Comparing methods with experiment: transverse speed of sound

half-Heusler HfCoSb. Calculations give 2.9 km/s with r²SCAN. Experiment gives 2.709 km/s (half-Heusler, ceramic) and 2.721 km/s.

rutile (TiO2). Calculations give 5.431 km/s with HSE06, 5.307 km/s with r²SCAN and 5.439 km/s with PBE0. Measurements give 5.14 km/s (rutile, polycrystal, Hill average from single-crystal data).

CaGeO3 wollastonite (P-1). Calculations give 3.34 km/s with r²SCAN. Measurements give 3.31 km/s (wollastonite).

fcc Ir. Calculations give 3.172 km/s with PBE, 3.275 km/s with PBEsol and 3.294 km/s with LDA. Measurements give 3050 m/s, or 3.05 km/s (fcc), 3.29 km/s (polycrystal) and 3.145 km/s (298 K, quasi-isotropic).

C (Fd-3m). Calculations give 12.08 km/s with BLYP, 12.46 km/s with r²SCAN and 12.19 km/s with PBEsol. Experiment gives 12.35 km/s (295 K, Voigt-Reuss-Hill average of measured elastic constants), 12.3 km/s (diamond, derived from measured elastic constants), 12.8 km/s (diamond) and 12.31 km/s (cubic, 298 K, quasi-isotropic).

antifluorite Be2B (Fm-3m). Calculations give 7.507 km/s with PBEsol, 7.77 km/s with r²SCAN and 8.161 km/s with PET-OMAD-S (machine-learned potential). In the lab it is 8 km/s (ceramic, contains BeO and BeB2 impurities, some porosity).

CaZn2Sb2 (P-3m1). Calculations give 1.84 km/s with r²SCAN+rVV10. Experiment gives 2.09 km/s (on a polycrystal) and 2.094 km/s (polycrystal).

Cs-I. Calculations give 0.793 km/s with PET-MAD-S 1.6 (machine-learned potential) and 0.61 km/s with r²SCAN. Measurements give 590 m/s, or 0.59 km/s (at 12 MHz).

aragonite-type SrCO3. Calculations give 2.95 km/s with r²SCAN. Experiment gives 2.8 km/s (isotropic average from Brillouin elastic constants).

rhombohedral Sb (R-3m). Calculations give 1.93 km/s with PBE, 2.08 km/s with PBEsol and 2.18 km/s with LDA. Experiment gives 1800 m/s, or 1.8 km/s (295 K).

MgSiO3 perovskite. Calculations give 6.407 km/s with PBEsol, 6.57 km/s with r²SCAN and 5.629 km/s with rigid-ion Morse (force field). Experiment gives 6.53 km/s (perovskite, 298 K), 6.69 km/s (perovskite, 298 K, isotropic average), 6.58 km/s (perovskite, 298 K) and 6.57 km/s (perovskite, 298 K, Brillouin scattering).

V (Im-3m). Calculations give 2.325 km/s with PBEsol, 2.14 km/s with r²SCAN and 2.37 km/s with PBE. Measurements give 2774 m/s, or 2.774 km/s (293 K) and 2.87 km/s (cubic, 0 K).